Sn(CH3)2(SCN)2 (Pmmn): theory against experiment

### Volume
| source | value | notes |
|---|---|---|
| rVV10 | 13.67 Å³/atom | calculated |
| r2SCAN+D3(BJ) | 13.59 Å³/atom | calculated |
| r2SCAN+rVV10 | 13.47 Å³/atom | calculated |
| HSE06+D3 | 14.17 Å³/atom | calculated |
| SevenNet-0+D3(BJ) (machine-learned potential) | 12.98 Å³/atom | calculated |
| r2SCAN+rVV10+SOC | 13.46 Å³/atom | calculated |
| lab | 13.92 Å³/atom | 174 K, diffraction |